Computed values

Ga₄As₃P (space group P4̄3m) by PBE => cell length a 5.685 Å
(112̄0) Ni₂Ge surface (space group P6₃/mmc), 7.9 Å slab by PBEsol => mean distance to the closest neighbouring atom 2.350 Å, vertical distance between the film's topmost and bottommost nuclei 6.176 Å, smallest interatomic separation 2.257 Å
Ag3AuS2 (space group R32), (0001) surface, 8.2 Å film by LAK => IP 6.19 eV
WPb2 (space group P6222), (0001) surface, 10.1 Å film by PBE => work function φ 4.16 eV
Cd3Al2SnO8 (space group Cm) by PBE => mean separation ⟨d⟩ between aluminum and its 5 closest neighbors 1.921 Å
BaNCSCl (space group P2₁/m) by rev-vdW-DF2 => cell length a 5.885 Å, lattice parameter b 4.617 Å, unit-cell parameter c 8.603 Å, crystal density 3.325 g cm⁻³, mean distance to the closest neighbouring atom 2.006 Å, lattice parameter β (conventional cell) 99.44 deg; vs measured: a = 5.886, b = 4.658, c = 8.644 Å (single crystal, single-crystal X-ray diffraction, on the paper's own axes)
Mg₂Zn₂SiGeO₈ (space group Cm) by PBE => atomic volume 11.2 Å³/atom
MgZnSe₂ (space group R3̄m) by revPBE+D3(BJ) => average electron effective mass 0.22 m_0
W₂MoSi₆ (space group I4/mmm) by r2SCAN => density of states N(E) averaged over approximately E_F ± 0.2 eV 0.073 states/eV per atom
CsSnBr₃ (space group R3̄m) by MACE-MPA-0 (machine-learned potential) => atomic volume 40.8 Å³/atom
GeSi2N4 (space group Cc), neutral H interstitial, 28-atom cell, from the pure elements by LDA (remark: doubtful: it includes the strain energy of another functional's geometry) => defect formation enthalpy ΔH_f 2.12 eV
CuBiOTe (space group P4/nmm) by PBEsol => cell length a 3.997 Å, unit-cell parameter c 9.524 Å; vs measured: a = 4.039, c = 9.527 Å (293 K, neutron powder diffraction)
LiNbO3-type LiTaO₃ by PBE => G_H 82.08 GPa, VRH Young's modulus 200.7 GPa, elastic stiffness c11 218.6 GPa, elastic stiffness c12 50.12 GPa, elastic stiffness c13 74.70 GPa, elastic stiffness c33 256.3 GPa; vs measured: shear modulus = 92.02 GPa (trigonal, 298 K, Hill average of measured adiabatic single-crystal elastic constants), Young's modulus = 200 GPa (approximate value), C11 = 233 GPa (298 K), C12 = 47 GPa (trigonal, single crystal, constant electric field), C13 = 80 GPa (trigonal, single crystal, constant electric field), C33 = 279.8 GPa (trigonal, single crystal)
NbW3S4Se4, sheet by r2SCAN => work function φ 5.65 eV
(001) MnP-type CrP surface, 11.9 Å slab by MACE-MPA-0 (machine-learned potential) => surface energy per unit area 1.98 J/m2
MnFeAl₂Sn₂ (space group P4̄m2) by PBEsol => density of states N(E) averaged over approximately E_F ± 0.2 eV 0.741 states/eV per atom, DOS spin polarization near E_F -56.31 %, max. atomic spin moment m_s 2.041 μ_B
(101̄0) In₆P₃SbAs₂ surface (space group P31m), 12.8 Å slab by r2SCAN+rVV10 => surface energy per unit area 0.65 J/m2
(112̄0) Al₂CO surface (space group P6̄m2), 5.2 Å slab by PBE => surface energy per unit area 1.26 J/m2
monoclinic NaOH by r2SCAN => calculated lowest direct bandgap 3.695 eV
TaMoCuAl5 (space group P4/mmm), Ga substituting for Al (next to 6 Al, 2 Cu, 2 Mo and 2 Ta), 1 in 20 by revTPSS => density of states N(E) averaged over approximately E_F ± 0.4 eV 0.356 states/eV per atom
Cs2SnCl6 (space group Fm-3m) by LDA => calculated E_g 2.32 eV; vs measured: band gap = 3.9 eV (vacancy-ordered double perovskite)
LaPb₃ (space group P4/mmm), neutral native La interstitial, biaxially strained by +1% in the (001) plane, cell of 32 atoms by PBEsol => largest displacement of a host atom 0.593 Å
CsCl-type KCl by PBE => formation energy -1.90 eV per atom; vs measured: KCl (Fm-3m): formation enthalpy = -436 kJ/mol (standard enthalpy)
MnP-type PtSi by PET-OMat-S (machine-learned potential) => atomic volume 15.3 Å³/atom; vs measured: volume = 14.79 Å³/atom (diffraction)